Within r²SCAN+rVV10, In3Pd2Dy3 (P-62m) is found to have a volume of 22.7 Å3/atom.
Within r²SCANh, Mn3NaCl8 (C2/m) is found to have a volume of 24.3 Å3/atom.
Within r2SCAN, MgAg2Hg (I-4m2) is found to have a volume of 18.5 Å3/atom.
cubic KClO4 was studied in r²SCAN+rVV10, where its volume equals 16.6 Å3/atom. In the lab, it shows a volume of 17.37 Å³/atom (diffraction).
Within r2SCAN, Fe5B2 (C2/c) is found to have a volume of 9.8 Å3/atom.
Within PBE0, TiZrCa2Si2O10 (P-1) is found to have a volume of 12.1 Å3/atom.
Within r²SCAN+rVV10, Cu4SrAs2 (R-3m) is found to have a volume of 16.6 Å3/atom. In experiments on it, the volume is 17.08 Å³/atom (diffraction).
Within HSE06, CdBe3Se4 (R3m) is found to have a volume of 19.7 Å3/atom.
TiNi2Si (P63/mmc) was studied in r2SCAN, where its volume equals 12.3 Å3/atom.
Within r2SCAN, BaCu2SnSe4 (P3121) is found to have a volume of 26.6 Å3/atom. Measurements on BaCu2SnSe4 (Ama2) find a volume of 26.37 Å³/atom (298 K, diffraction).
Within r2SCAN, skutterudite Ir2Sn3Se3 (R-3) is found to have a volume of 22.9 Å3/atom.
Cu2BaGeS4 (P3121) was studied in r2SCAN, where its volume equals 21.6 Å3/atom. As measured, Cu2BaGeS4 (P31) has a volume of 21.65 Å³/atom (diffraction).
Cu4ZrTe4 (P-43m) was studied in r2SCAN, where its volume equals 24.9 Å3/atom.
Within r2SCAN, Tc2LaSi2 (Imma) is found to have a volume of 18.3 Å3/atom.
Within r²SCAN+rVV10, ZnCaBaP2 (Cmc21) is found to have a volume of 24.5 Å3/atom.
Within r2SCAN, Ag2CdSiTeS3 (Cm) is found to have a volume of 24.2 Å3/atom.